Simulation summary

At the GGA-PBEsol level, monoclinic AlN6ScY4 in C2/m, no. 12 shows an energy of formation of -1.6 eV/atom. At the SevenNet-0 (machine-learned potential) level, Y3In3Bi2O14 in C2 shows an energy of formation of -2.0 eV/atom. At the HSE level, Hf6CNO in P312 shows a volume of 16 Å³/atom. At the GGA-PBEsol level, 15R-zinc sulfide ((0001) biaxial strain, ε = +0.8%) (remark: without LO-TO splitting) shows a top optical phonon of 334 cm-1. Measurements on unstrained ZnS (F-43m) find a highest zone-centre phonon of 278 cm⁻¹ (at 16 K, by Raman scattering). According to GGA-PBEsol, orthorhombic InMg2SnSr in Fmm2, no. 42 has a density of states within about 0.4 eV of the Fermi level of 0.295 states/eV per atom. According to PET-OMAD-S (machine-learned potential), tetragonal IrPt3 in P4/mmm, no. 123 has a shear modulus (Hill average) of 93.95 GPa, a Young's modulus (Hill average) of 253.9 GPa, an elastic constant C11 of 416.1 GPa, an elastic constant C12 of 203.3 GPa, an elastic constant C13 of 239.7 GPa and an elastic constant C33 of 368.6 GPa. At the MACE-MPA-0 (machine-learned potential) level, triclinic Al2SeTe3Zn in P1, no. 1 shows a lowest optical phonon at the zone centre (negative if imaginary) of 60.98 cm⁻¹. According to r²SCAN, trigonal As2O3 (arsenic trioxide) in P31c, no. 159 (under 7.5 GPa pressure) has a volume of 12 Å³/atom. In the lab, As2O3 (P21/c) at ambient pressure shows a volume of 15.41 Å³/atom (diffraction). At the MACE-MPA-0 (machine-learned potential) level, monoclinic GeSiSn2 in Cm, no. 8 shows a bulk modulus of 49 GPa. According to PET-OMat-S (machine-learned potential), tetragonal AgCaLaZn in P4mm, no. 99 has a lowest optical phonon at the zone centre (negative if imaginary) of 77.76 cm⁻¹. According to GGA-PBEsol, MoCuNi2 in I-4m2 has an elastic constant C13 of 210.6 GPa, an elastic constant C33 of 287.5 GPa, an elastic constant C44 of 122.8 GPa, a Drude plasma energy (mean over directions) of 3.620 eV, a Drude plasma energy (in the basal plane) of 4.251 eV and a Drude plasma energy (along c) of 1.785 eV. According to OFR2, trigonal C5Nb2VW2 in P3m1, no. 156 has an energy of formation of -0.2 eV/atom. According to GAM, rhombohedral Mo6Ta in R-3m, no. 166 has a density of states within about 0.2 eV of the Fermi level of 0.496 states/eV per atom. According to PET-OMat-S+D3(BJ) (machine-learned potential), tetragonal OsO4 (osmium tetroxide) in I-42m, no. 121 (under 6 GPa pressure) (remark: without LO-TO splitting) has a top optical phonon of 1019 cm-1. At the HSE level, rhombohedral Al3Sc2Zn in R-3m, no. 166 (+1.5% equibiaxial strain in (0001), other strain components zero) shows a calculated band gap of 0.0 eV. At the PET-MAD-S 1.6 (machine-learned potential) level, Sr5Se3STe in Cm shows a shear modulus (Hill average) of 28.37 GPa, a Young's modulus (Hill average) of 69.89 GPa, a highest zone-centre vibration of the computed cell of 204.5 cm⁻¹, an energy of mixing from Sr5Se4Te and Sr5S4Te in the I4/m structure of 3.586 meV/atom, a Poisson's ratio (Hill average) of 0.232 and a longitudinal speed of sound in a polycrystal of 4.294 km/s.